Calculated properties

Task: estimate the PBE result for In₂GaAlN₄ (indium gallium aluminum nitride) (#156).
Answer: cell length a 3.364 Å, unit-cell parameter c 11.05 Å, ρ 5.865 g/cc, average nearest-neighbour interatomic distance 1.992 Å and closest atom–atom distance 1.879 Å

Task: estimate the PBE result for a neutral Se vacancy in ZnSe (I-4m2) (under -1% of biaxial strain in the (001) plane, 32-atom cell).
Answer: average outward relaxation of the first-neighbor shell around the defect -0.142 Å and largest displacement magnitude among host-lattice atoms 0.756 Å

Task: estimate the PBE result for the (010) surface of Zn3SSeTe (Cm) (4.1 Å film).
Answer: IP 5.77 eV

Task: estimate the PBE result for a neutral Ge vacancy defect (VGe) (site 3 of 3) in ZrGe₃O₈ (#47) (36 atoms per supercell) (remark: doubtful: the moment doesn't fit the electron count, so bands are partly filled on this k-mesh).
Answer: total magnetic moment per cell 3.864 Bohr magnetons and highest spin moment of any atom 0.621 Bohr magnetons

Task: estimate the PET-OMat-S (machine-learned potential) result for MgGeN₂ (#156) (remark: without LO-TO splitting).
Answer: highest-frequency Γ mode without LO–TO splitting 788 cm⁻¹

Task: estimate the PBE result for a (100)-cut slab of NbMo intermetallic (ca. 8 Å thick, outermost molybdenum exchanged for tantalum).
Answer: average nearest-neighbour interatomic distance 2.709 Å, thickness excluding van der Waals radii 6.211 Å and distance from a substituent to the closest unsubstituted atom of the slab 2.681 Å

Task: estimate the HSEsol result for Hg₂SeTe (#160).
Answer: theoretical band gap Eg 0.00 eV

Q: What does PBEsol give for rock-salt NaBr?
A: The B0 is 22 GPa.
Measurements on NaBr (Fm-3m) find a bulk modulus of 19.9 GPa (rocksalt, 293 K).

Task: estimate the PBEsol result for W₃Ni intermetallic (#221).
Answer: average DOS within approximately ±0.2 eV of the Fermi level 0.802 states/eV per atom and average Fermi velocity 4.858 10⁵ m/s

Task: estimate the PBE result for La2C3 (I-43d).
Answer: cell length a 8.822 Å
In the lab, it shows a = 8.81 Å (300 K, time-of-flight neutron powder diffraction).

Task: estimate the PET-MAD-S 1.6 (machine-learned potential) result for HgZn₃Te₃Se (#8).
Answer: transverse wave speed cT in a polycrystalline solid 1.841 km/s and elastic-constant Debye temperature TD 200.1 K

Task: estimate the SCAN result for IrPtSi₂ (iridium platinum silicide) (#11).
Answer: average DOS within approximately ±0.2 eV of the Fermi level 0.120 states/eV per atom

Task: estimate the PET-OMat-S (machine-learned potential) result for the ZnSiCS (112̄0) surface (#160) (4.9 Å thick film).
Answer: surface energy σ 0.99 J m-2

Task: estimate the PBE result for substitutional Si on the P site (SiP) (site 2 of 4) in GaAl₄P₄As (#8) (substituted fraction x = 1/12).
Answer: substitution energy 2.56 eV

Q: What does MACE-MPA-0 (machine-learned potential) give for In₂PO₅ (#2)?
A: The enthalpy of formation is -2.02 eV per atom.

Q: What does r²SCAN give for a neutral O interstitial defect (Oᵢ) in Zn₃SeTe₂ (#156) (relative to the pure elements, supercell of 36 atoms) (remark: doubtful: it includes the strain energy of another functional's geometry)?
A: The defect formation enthalpy ΔHf is -0.20 eV.

Q: What does HSE06@PBE give for a neutral O vacancy defect (VO) (5-fold site) in K₃TaO₈ (potassium tantalum oxide) (#121) (24 atoms per supercell)?
A: The theoretical max. energy gap near EF is 5.459 eV and the theoretical occupied-unoccupied gap is 5.459 eV.

Task: estimate the PBE result for a (001)-cut slab of TiSi₂ (titanium silicide) (ca. 11 Å thick, outermost titanium exchanged for hafnium).
Answer: average DOS within approximately ±0.2 eV of the Fermi level 0.462 states/eV per atom

Task: estimate the LDA result for W₂TeSe₃ (#156) (remark: doubtful: it includes the strain energy of another functional's geometry).
Answer: alloy formation enthalpy from the P63/mmc parent compounds WTe₂ and WSe₂ 22.18 meV per atom

Task: estimate the PBE+D3(BJ) result for a sheet of Hf3ZrS8 (C2/m) (2 layers).
Answer: IP 6.34 eV

Task: estimate the r²SCAN result for Ga substituting for Pb in PdPb2 (I4/mcm) (1 in 16).
Answer: average DOS within approximately ±0.4 eV of the Fermi level 0.457 states/eV per atom

Q: What does r²SCAN give for a substitutional Li dopant (LiC) in a sheet of C (with 1.39% lithium) (remark: doubtful)?
A: The work function is 3.83 eV.

Task: estimate the PBE result for a (100)-cut slab of Ga₂O₃ (gallium oxide) (~12 Å thick).
Answer: E_vac − E_CBM 5.00 eV

Q: What does PET-OMat-S (machine-learned potential) give for a (112̄0) slab of Mg₂HgZn₂Te₅ (magnesium mercury zinc telluride) (#160) (4.5 Å thick film)?
A: The surface energy σ is 0.18 J m-2.